Simulation summary

Task: estimate the PBE result for Bi1 O4 Ta1 (space group I41/a, tetragonal).
Answer: mass density 9.108 g/cc, average distance from each atom to its closest neighbor 1.985 Å, a 5.373 Å, unit-cell parameter c 11.47 Å and shortest interatomic distance involving Bi 2.461 Å
When Bi1 O4 Ta1 (phase not stated) is measured, the density is 9.149 g/cm³ (from XRD lattice parameters).

Q: What does MACE-MPA-0 (machine-learned potential) give for Pb3 S4 Sn1 (space group Pm-3m, cubic)?
A: The formation energy is -0.50 eV/atom.

Task: estimate the PBE result for Cd3ZnSe2Te2 (space group Cm) (-3% uniaxial strain along [001]).
Answer: electron effective mass m* 0.06 m_e

Q: What does PBE give for In1 P1 Pt5 (space group P4/mmm, tetragonal)?
A: The formation energy is -0.44 eV/atom.

Q: What does HSE06 give for I6 Pt1 Rb2 (space group Fm-3m, cubic) (biaxially strained by -3% in the (001) plane)?
A: The calculated band gap is 0.89 eV.
Measurements on unstrained I6 Pt1 Rb2 (Fm-3m) find an optical gap of 1.33 eV (powder).

Task: estimate the PBEsol result for Cr2OSeBr2 (space group Pmm2).
Answer: calculated band gap 0.00 eV

Task: estimate the PBEsol result for TiRu2NiSi4 (space group Pm).
Answer: mean bond length between the Ti site and its 11 nearest neighbours 2.703 Å

Q: What does PBEsol give for Al1 Ga3 La2 Ni2 (space group Amm2, orthorhombic) (biaxially strained by -3% in the (010) plane)?
A: The V/N is 18.6 Å3/atom.

Q: What does LDA give for Pb3 S7 Sn2 (space group I4/mmm, tetragonal) (remark: doubtful)?
A: The mean density of states in a window of roughly ±0.4 eV centred on EF is 0.196 states/eV per atom.

Task: estimate the PBEsol result for K2 Li1 S4 V1 (space group Fddd, orthorhombic) (biaxially strained by +1% in the (001) plane).
Answer: electron effective mass m* 1.61 m_e

Q: What does PBE give for Mo2 N3 Ta1 (space group P-3m1, trigonal) (biaxially strained by +0.75% in the (10-10) plane)?
A: The mean density of states in a window of roughly ±0.4 eV centred on EF is 0.421 states/eV per atom.

Q: What does revPBE give for Ga2Al2SnO8 (space group C2/m) (+2% uniaxial strain along [001])?
A: The V/N is 11.7 Å3/atom.